DFT results

We ran PBEsol on the (001) surface of monoclinic ZrO2 (P21/c) (7.8 Å film) and found that its E_surf is 1.45 J/m2. Experiment gives ZrO2 (monoclinic, P21/c) a mean surface energy of 3.4 J/m² (surface enthalpy, anhydrous surface, averaged over facets, calorimetry on nanoparticles).

When an alpha-cristobalite SiO2(001) slab (slab thickness = 5.3 Å) is calculated with PBE, the ionization potential is 7.93 eV. Measurements on SiO2 (amorphous) find an ionisation energy of 9.4 eV.

When a W2MoSi6(001) slab (C222) (slab thickness = 13.2 Å) is calculated with PBEsol, the E_surf is 2.26 J/m2.

We ran HSEsol on ordered Sc0.5In0.5N (Pmm2) and found that its calculated band gap Eg is 2.45 eV.

When Mg2ZnAs2P4 (P-42m) is calculated with PET-MAD-S 1.6 (machine-learned potential) (remark: doubtful: the cell and its end members may not have kept one structure), the formation energy referenced to the P-43m phases of Mg3As2P4 and Zn3As2P4 is 3.180 meV atom⁻¹.

When a substitutional carbon impurity at the nitrogen site in wurtzite InN (P6_3mc) (x_C = 25%) is calculated with HSEsol (remark: doubtful), the net spin magnetization integrated over the cell is 0.003 μB and the largest local spin magnetic moment μ_spin is 0.000 μB.

When L10 FeNi (P4/mmm) is calculated with r²SCAN, the net magnetic moment μ is 1.72 μ_B/atom. In the lab, Fe0.5Ni0.5 (alloy, Fm-3m) shows a saturation moment per atom of 1.65 μB (magnetisation).

When a neutral vacant silver site in YAu4Ag (F-43m) (24-atom supercell) is calculated with LDA, the average DOS within approximately ±0.4 eV of the Fermi level is 0.444 states/eV per atom.